Simulation summary

According to r2SCAN+rVV10, Ca₄Bi₂Al₈Te₁₃ (space group No. 82) has an atomic volume of 33.9 Å^3/atom. According to r2SCAN meta-GGA, ScHf₉N₁₂ (space group No. 12) has an atomic volume of 12.4 Å^3/atom. At the r2SCAN meta-GGA level, Mg5Ti3O8 (space group P-6m2) shows an atomic volume of 9.4 Å^3/atom. According to r2SCAN+rVV10, Rb₂LiVSe₄ (space group No. 70) has an atomic volume of 30.1 Å^3/atom. According to r2SCAN meta-GGA, LiAgAu₂Ti₂O₆ (space group No. 12) has an atomic volume of 12.2 Å^3/atom. At the r2SCAN+rVV10 level, NaTa(BO₃)₂ (space group No. 148) shows an atomic volume of 10.7 Å^3/atom. At the r2SCAN+U level, MgV₂O₆ (magnesium metavanadate) (space group No. 2) shows an atomic volume of 17.8 Å^3/atom. Experiment gives MgV2O6 (C2/m) a volume of 11.28 Å³/atom (diffraction). According to r2SCAN meta-GGA, Ca₃ZnO (space group No. 221) has an atomic volume of 22.2 Å^3/atom.